DFT results

r2SCAN run on Ge1 Mn5 [No. 65], (131) face finished: surface energy per unit area = 1.4 J/m²
r2SCAN run on Fe4 Pt1 [No. 166] finished: max. atomic moment = 3.05 μB, volume magnetization μ0M = 2.22 T, absolute spin polarisation at the Fermi level = 46 %, lowest energy among non-FM spin configurations, referenced to FM = 135 meV per magnetic atom
r2SCAN run on In1 Sr1 Y1 [No. 62] finished: modulus of elasticity in shear = 20 GPa, Young's modulus = 50 GPa
r2SCAN run on Ba1 Fe2 O4 [No. 36] finished: max. atomic moment = 3.48 μB, volume magnetization μ0M = 0.00 T, lowest energy among non-FM spin configurations, referenced to FM = -452 meV per magnetic atom [expt.: ordered moment = 4.58 μB (for Fe)]
r2SCAN+rVV10 run on Au1 Li1 Se2 [No. 12] finished: net spin moment = 0.0 μB per atom
r2SCAN+rVV10 run on Mg3TeSe2 [Cc] finished: modulus of elasticity in shear = 16 GPa, Young's modulus = 42 GPa
HSE06 run on perovskite ErScO3 (remark: 4f levels left out) finished: calculated smallest valence-to-conduction band separation at the same k-point = 6.46 eV
r2SCAN+rVV10 run on As1 O1 Y1 Zn1 [No. 129] finished: bulk modulus K = 86 GPa
the RPA on a reaction (on r2SCAN's orbitals) run on Ga1 Te2 Tl1 [No. 140] finished: −ΔE_RPA for O2 uptake = 5.44 eV per molecule
r2SCAN run on Co2 Mn5 [No. 12], (20-3) face finished: surface energy per unit area = 1.9 J/m²
the RPA on a reaction (on r2SCAN's orbitals) run on Tl2HfS3 [P21/m] finished: reaction energy ΔE for decomposition releasing solid S in the random-phase approximation = 1.71 eV per S atom
r2SCAN+rVV10 run on Ag3 K3 Sb2 [No. 166] finished: modulus of elasticity in shear = 12 GPa, Young's modulus = 31 GPa
r2SCANh run on O3 V2 [No. 15] finished: mean atomic volume = 10 Å^3/atom [expt.: volume = 10.01 Å³/atom (diffraction)]
r2SCAN run on Ce1 N2 Th1 [No. 166], spin polarisation off finished: bulk modulus K = 164 GPa
PBEsol+DMFT at 600 K with a fixed double counting, paramagnetic run on In1 Ti2 [No. 164] finished: calculated paramagnetic-phase band gap from dynamical mean-field theory = 0.0 eV, correlation-induced mass enhancement calculated with DMFT = 1.46, Sommerfeld coefficient γ per formula unit from DMFT = 16.1 mJ/(mol K²), largest DMFT instantaneous on-site magnetic moment (z component) = 1.74 μB, largest persistent on-site moment along one axis in the paramagnetic DMFT solution = 0.60 μB
r2SCAN run on C6 Cr23 [No. 225] (remark: the magnetic order is undecided) finished: net spin moment = 0.1 μB per atom
r2SCAN+rVV10 run on Na6 O1 Te2 [No. 164] finished: net spin moment = 0.0 μB per atom
AFQMC on cohesion (with the RPA's size correction) run on Mg1 O6 Pt3 [No. 65] finished: auxiliary-field QMC cohesive energy E_coh = 4.68 eV atom⁻¹, relative correlation contribution to the cohesive energy = 59 %
r2SCAN+rVV10 run on Cd4 S1 Se3 [No. 31] finished: calculated bandgap energy = 1.2 eV
r2SCAN run on O8 Sn1 Ti3 [No. 65] finished: E_form = -2.9 eV atom⁻¹
HSE06 run on SrEr2S4 [Pnma] (remark: 4f moments left out) finished: net spin moment = 0.0 μB per atom
r2SCAN run on Ir1 Li1 Ni2 [No. 65] finished: mean atomic volume = 12 Å^3/atom
r2SCAN+rVV10 run on In1 K2 Na1 Sb2 [No. 64] finished: calculated density = 3.82 g/cm3, energy relative to the most stable decomposition products = -72 meV atom⁻¹, atomisation energy per atom = 2.49 eV atom⁻¹ [expt.: In1 K2 Na1 Sb2 (phase not stated): density = 3.784 g/cm³ (calculated from X-ray cell)]
r2SCAN run on Ca2 Cu2 Sn1 [No. 15] finished: calculated density = 4.96 g/cm3, energy relative to the most stable decomposition products = 67 meV atom⁻¹, atomisation energy per atom = 3.43 eV atom⁻¹, N(EF) = 0.24 per eV per atom